Computed values

Compound & Symmetry & Theory & Result & experiment \\
\hline
Ba2La2O5 & Pbam & DFT-r2SCAN & bulk modulus K 70 GPa & - \\
Sc$_{2}$CS & P6$_{3}$/mmc & DFT-r2SCAN & V/N 15 Å^3/atom & - \\
cobalt platinum oxide (CoPt$_{3}$O$_{6}$) & Cmmm & DFT-r2SCAN & Λ at κ$_{cum}$/κ$_{L}$ = 0.5 (r2SCAN phonon BTE, 300 K) 90.1 nm; r2SCAN BTE 4ph share of heat-carrying phonon scattering at room temperature 9.5 % & - \\
InSbS4 & P2/m & r2SCAN+rVV10 with independent particles and HSE06's gap & variation of the optical absorption onset with polarisation 0.20 eV; ε$_{∞}$ (IPA) 7.73; photovoltaic efficiency limit for an absorber thickness of 500 nm 19.1 %; absorption coefficient at 589 nm 9.01 per μm & - \\
YTeS & Cmcm & r2SCAN+rVV10 & V/N 29 Å^3/atom & - \\
RbAgHfTe3 & P21/m & DFT-HSE06 & theoretical min. direct gap 0.77 eV & - \\
rubidium terbium selenide (RbTbSe$_{2}$) & R$\bar{3}$m & DFT-r2SCAN & V/N 31 Å^3/atom & volume = 30.37 Å³/atom (153 K, diffraction) \\
Nb3Te & Pm-3n & Eliashberg theory (on r2SCAN's linear response, with PBEsol's spin-orbit correction) & ξ$_{0}$ (clean limit, r2SCAN + any SOC correction) 117 nm; electron–phonon coupling constant times mean square phonon energy (r2SCAN, including any spin–orbit correction) 262 meV²; Allen-Dynes logarithmic average frequency ω$_{ln}$ (r2SCAN, any SOC correction included) 18.8 meV & - \\